First-principles data

Task: estimate the rVV10+SOC result for LaHI2 (space group R3m).
Answer: harmonic average of the effective mass of holes over crystal directions 6.400 mₑ

Q: What does PBEsol give for iridium tetrafluoride (IrF4) (space group Fdd2) (at 7.5 GPa) (remark: doubtful: differences from other cells or methods may come from unequal k-meshes, smearings or other settings)?
A: The highest spin magnetic moment among all atomic sites is 0.438 μ_B.

Task: estimate the r2SCAN result for HfNi4Zn2Ge (space group P4/mmm).
Answer: atomic volume 12.8 A^3/atom

Task: estimate the HSE06 result for Cs2CdSbH (space group P21/m).
Answer: absorption edge at α = 10 μm⁻¹ 2.219 eV, reflectance at 589 nm 27.68 %, n at 589 nm 3.213, 589 nm extinction coefficient 0.147, n at 193 nm 1.496 and 193 nm extinction coefficient 1.359

Task: estimate the HSE12s result for thiourea (CH4N2S) (space group P-421m).
Answer: theoretical minimum direct band gap 5.242 eV

Q: What does DD-RSH-CAM give for bismuth selenobromide (BiSeBr) (space group P21/m) (on the lattice of BiSeCl)?
A: The theoretical minimum direct band gap is 2.245 eV.
Experimentally, BiSeBr (Pnma) has a smallest direct gap of 1.54 eV (film, room-temperature photoluminescence peak).

Q: What does r2SCAN+rVV10 give for Mo3Ru3AgAl (space group Pmm2) (+3% shear strain between [010] and [001])?
A: The theoretical bandgap energy is 0.00 eV.

Task: estimate the r2SCAN0 result for Ag5Se2Cl (space group C2/m) (+1.6% biaxial strain in the (001) plane).
Answer: theoretical bandgap energy 2.40 eV

Task: estimate the BLYP result for Ca2N2Cl (space group C2/c) (remark: doubtful: it includes the strain energy of another functional's geometry).
Answer: ΔE_f -1.51 eV/atom

Q: What does r2SCAN give for MnFe8Pt3 (space group Pmmm) (remark: not the ground state; doubtful: it relaxed to a cell whose proportions differ from the given one's by over 8%)?
A: The polycrystalline P-wave velocity is 4.656 km s⁻¹, the transverse elastic wave velocity in the polycrystal is 2.155 km s⁻¹ and the elastic-constant Debye temperature T_D is 304.8 K.

Q: What does r2SCAN give for Ta8Hg (space group I4/mmm)?
A: The theoretical bandgap energy is 0.00 eV.

Q: What does BEEF-vdW give for B11 TiAu (space group P4/nmm)?
A: The atomic volume is 17.4 A^3/atom.
Experimentally, TiAu (Pm-3m) has a volume of 17.23 Å³/atom (diffraction).

Q: What does PET-MAD-S 1.6+D3(BJ) (machine-learned potential) give for Ca5MgTe5S (space group Cm) (+1.5% biaxial strain in the (100) plane)?
A: The elastic strain energy is 3.237 meV per atom and the avg. in-plane stress (+ = tension) is 1.172 GPa.

Task: estimate the PBEsol result for Ba2InO3F (space group P4/nmm).
Answer: electron effective mass 0.36 mₑ

Q: What does r2SCAN give for Ag2ZnSiS2Te2 (space group Pm)?
A: The atomic volume is 24.9 A^3/atom.

Task: estimate the PBEsol result for Zr4Ga2S (space group C2/m).
Answer: atomic volume 18.9 A^3/atom